Al3Te4 [#227] (in the In3Te4 lattice) was studied in PBE+D3(BJ), where its DOS near EF (about ±0.4 eV) equals 0.340 states/eV per atom.

ordered AlP0.5As0.5 [#31] was studied in HSE, where its calculated bandgap energy equals 2.1 eV.

1T-HfSe2 [P-3m1] (+2% biaxial strain in the (0001) plane) was studied in GW (G0W0 from PBEsol), where its calculated minimum direct band gap equals 1.993 eV. In the lab, unstrained HfSe2 (1T, P-3m1) shows a smallest direct gap of 2.02 eV (reflectivity).

Within RPBE, ScCd2 [#227] (remark: doubtful: it includes the strain energy of another functional's geometry) is found to have a ΔEf of -0.1 eV per atom.